Task: estimate the r2SCAN result for melilite-type distrontium magnesium disilicate.
Answer: atomization energy per atom 6.11 eV per atom

In the lab, Na2MoO4 (Fd-3m) shows a formation enthalpy of -1466 kJ/mol, or -2.171 eV/atom (powder, 298.15 K, solution calorimetry in NaOH solution).
Q: What does SCAN give for spinel disodium molybdate?
A: The ΔE<sub>f</sub> is -2.26 eV per atom.